Calculations on rhombohedral Y7Zr8N16 (yttrium zirconium nitride) (R-3m) with GGA-PBEsol yield an energy of formation of -1.83 eV/atom. Calculations on orthorhombic TiTaAuB (titanium tantalum gold boride) (Cmcm) with GGA-PBEsol yield a density of 13.26 g/cm³, an energy above competing phases of 33 meV/atom and a states at Fermi level of 0.37 per eV per atom. Calculations on calcite-type CrBO3 (10-14) (slab: large) with the study of adsorption in HSE06+D4 (starting from r2SCAN's structures) yield an adsorption energy of OH by HSE06+D4 of 1.01 eV. With r2SCAN+rVV10, we obtain for tetragonal intermetallic NbNi2Pd (I4/mmm) a bulk modulus of 230 GPa. With r²SCAN, we obtain for hexagonal ScGeV2N2 (P63/mmc) a net moment of 0.00 μB/atom. Calculations on trigonal MnScHf3N5 (manganese scandium hafnium nitride) (P3m1) with r²SCAN yield a largest atomic moment of 3.54 μB, a magnetisation of 0.00 T, a size of the spin polarisation at Fermi level of 0.00 % and a lead of parallel spins over the best other order of -71 meV per magnetic atom. With r²SCAN, we obtain for orthorhombic TiGeSi (131) (Cmcm) a work function of 4.50 eV. With r²SCAN, we obtain for CuAu2Zn (Fm-3m) a shear modulus of 21 GPa and a Young's modulus of 60 GPa. With r²SCAN, we obtain for Sr2Mg3AgAs4 (P3m1) a shear modulus of 32 GPa and a Young's modulus of 80 GPa. With r2SCAN+rVV10, we obtain for the (10-11) surface plane of rhombohedral NaInSe2 (sodium indium selenide) (R-3m) a surface energy of 0.53 J/m2. With HSE, we obtain for hexagonal LiInN (lithium indium nitride) (P63/mmc) a theoretical least direct gap of 1.62 eV. Calculations on BiTe (Pm) with r2SCAN+rVV10 yield a net moment of 0.00 μB/atom. With r²SCAN, we obtain for tetragonal intermetallic FeIr4 (I4/m) a bulk modulus of 320 GPa. Calculations on triclinic Y23AgAl8O48 (yttrium silver aluminum oxide) (P1) (gap: HSE06, wavelength: 589, thickness: 500) with an independent-particle absorption spectrum (r2SCAN, shifted to HSE06's gap) yield a theoretical height of the onset of absorption above the band gap of 0.03 eV, a refractive index at 589 nm of 2.08 and a birefringence at 589 nm of 0.226. Calculations on hexagonal intermetallic ScZrPt6 (P63/mmc) with r²SCAN yield a density of 16.90 g/cm³, an energy above competing phases of 33 meV/atom, a cohesive energy of 6.56 eV/atom and a states at Fermi level of 0.61 per eV per atom. Calculations on double perovskite Sr2CaWO6 (P21/c) with a hybrid's calculation of manganese's light (HSE06 ΔSCF on r2SCAN+U's structure, scaled to measurement) yield an energy of Mn²⁺'s emission of 1.89 eV.